First-principles data

tetragonal Ti4Fe(1 1 0) slab in I4/m, 15.0 Å film | HSE06 (remark: doubtful: it includes the strain energy of another functional's geometry) | surface energy: 1.9 J/m²
Pt16Au2Ag9 in Imm2, close pair | HISS (remark: doubtful: it includes the strain energy of another functional's geometry) | interaction energy of the pair (negative for attraction): 0.039 eV
monoclinic TlHCl2 in P21/m, point defect Pb_Tl, 1 in 8 | rVV10 (remark: doubtful) | substitution energy: 1.3 eV
cubic Cr3Al in Pm-3n, point defect In_Al, 12.5% In | HSE06 | density of states within about 0.4 eV of the Fermi level: 0.515 states/eV per atom
Pb3Se2Te in P2/m, (110) surface, 7.6 Å film | PBEsol | ionization potential: 4.9 eV
RhPtNiGa in F-43m, (110) surface, 4.2 Å film | HSE06 (remark: doubtful: it includes the strain energy of another functional's geometry) | surface energy: 1.4 J/m²
Be4Fe3RuSi4 in Imm2 | r²SCAN | energy of mixing from BeRuSi and BeFeSi in the I4mm structure: 21.77 meV/atom
rhombohedral Ga5N2As2Sb in R3m, point defect Sn_As (site 1 of 2), 1 in 8 | MS1 (remark: doubtful: it includes the strain energy of another functional's geometry) | substitution energy: 1.5 eV
tetragonal Zr3Pd2Zn in P4mm | r²SCAN-L | density of states within about 0.4 eV of the Fermi level: 0.808 states/eV per atom
Co2GeSi in R3, Zn substituting for Ge (site 2 of 2), 1 in 8 | r²SCAN+rVV10 (remark: doubtful: it includes the strain energy of another functional's geometry) | substitution energy: -0.2 eV
full-Heusler Co2FeAl | HSE06 | density of states within about 0.4 eV of the Fermi level: 0.397 states/eV per atom | spin polarisation near the Fermi level: -31.69 % | largest spin moment on one atom: 3.067 μB [experiment: CoFe0.5Al0.5 (Pm-3m): ordered moment = 2.68 μB (film, 10 nm, for Fe, 300 K, XMCD sum rules)]
orthorhombic La3Cu(1 0 0) slab in Imm2, 9.0 Å film | HSE06 (remark: doubtful: it includes the strain energy of another functional's geometry) | surface energy: 0.8 J/m²
orthorhombic MnWO4 in Cmcm | HSE06 (remark: not the ground state) | theoretical widest gap near the Fermi level: 4.030 eV | theoretical gap between filled and empty levels: 4.030 eV | largest spin moment on one atom: 4.406 μB [experiment: MnWO4 (wolframite, monoclinic P2/c): ordered moment = 4.5 μB (for Mn, 9 K, neutron diffraction)]
RuZn2Si, (10-10) slab, about 10 Å thick (on the ordered crystal's own axes), with Fe for the outermost Ru | HSE06 (remark: doubtful: the result may owe much to the strain of another method's geometry) | work function: 3.7 eV
rhombohedral Tl2ZrBr6 in R-3, nanosheet, 1 layer | r²SCAN+rVV10 | electron affinity: 4.0 eV
Sn3GeSi10 in Cm, Bi substituting for Si (site 9 of 10), 1 in 50 | r²SCAN | density of states within about 0.4 eV of the Fermi level: 0.121 states/eV per atom
rhombohedral Ta4Cr9 in R-3m, neutral point defect C_i, 52-atom cell | HSE06 | density of states within about 0.4 eV of the Fermi level: 0.525 states/eV per atom
monoclinic Zn4SSe3(0 1 0) slab in Cm, 7.9 Å film | PBEsol | surface energy: 0.4 J/m²
orthorhombic YPt2Si(1 0 0) slab in Pnma, 3.6 Å film | r²SCAN | mean distance to the nearest neighbour: 2.525 Å | distance between the film's outermost nuclei: 1.933 Å | shortest distance between two atoms: 2.417 Å
hexagonal La3CoGaS7 in P63, neutral point defect Cu_i, 24-atom cell, from the pure elements | r²SCAN | defect formation energy: 0.3 eV
alpha-GaF3(10-10) slab, 5.8 Å film | HSE06 | ionization potential: 11.5 eV
triclinic Sr3CaAl4O10 in P1 | SevenNet-0 (machine-learned potential) | volume: 13 Å³ per atom
tetragonal CaFeNiSi2 in I-4m2 | PBEsol (remark: without LO-TO splitting) | top optical phonon: 400 cm⁻¹
trigonal NpH3 in P-3m1, point defect Sr_Np, 1 in 12 | optPBE-vdW (remark: doubtful: it includes the strain energy of another functional's geometry) | substitution energy: -0.3 eV
monoclinic LuClBr2 in C2/m | HSE06+BSE (remark: doubtful) | binding energy of the lowest direct exciton: 0.897 eV | energy of the lowest bright exciton: 4.619 eV | refractive index at 589 nm with excitons: 2.011
rhombohedral PbSnO3 in R-3c | HSE06 | lattice constant a: 5.765 Å | lattice constant c: 14.00 Å | density: 9.246 g/cm³ | mean distance to the nearest neighbour: 2.157 Å | shortest distance between two atoms: 2.059 Å [experiment: PbSnO3 (phase not stated): density = 8.1 g/cm³]
Ba2ZnWO6 in Fm-3m, neutral O vacancy, 30-atom cell | r²SCAN | mean outward shift of the defect site's first shell of neighbours: -0.306 Å | largest shift of a host atom: 0.654 Å
trigonal Ba5Co5O14 in P-3m1, point defect S_O (site 1 of 3), 1 in 14 | HSE06 (remark: doubtful) | theoretical widest gap near the Fermi level: 1.835 eV
hexagonal Fe(11-20) slab in P6/mmm, 9.5 Å film | PBEsol (remark: doubtful) | mean distance to the nearest neighbour: 2.287 Å | distance between the film's outermost nuclei: 7.929 Å | shortest distance between two atoms: 2.207 Å
ScTe3, neutral point defect v_Te (6-fold site) in a sheet, 32-atom cell | r²SCAN+SOC | density of states within about 0.4 eV of the Fermi level: 0.257 states/eV per atom
trigonal InSnSb(11-20) slab in P3m1, 8.6 Å film | HSE06 | work function: 4.2 eV
rhombohedral Cs5CuSb2 in R-3m | SevenNet-0 (machine-learned potential) | bulk modulus: 16 GPa